DFT results

[r²SCAN+D4] triclinic ordered Ta0.5Nb0.5OI2 in P1: average volume per atom = 27.5 Å^3/atom
[r2SCAN meta-GGA] Rb4CaP in P4/nmm: average volume per atom = 63.1 Å^3/atom
[DFT (PBEsol)] tetragonal Zr-Ta-Nb-Pb compound Zr2TaNb6Pb in P4/mmm: average volume per atom = 19.0 Å^3/atom
[r2SCAN meta-GGA] tetragonal AgTe3 (silver telluride) in I4/mmm: average volume per atom = 28.9 Å^3/atom [measured: AgTe3 (R3m): volume 28.44 Å³/atom (diffraction)]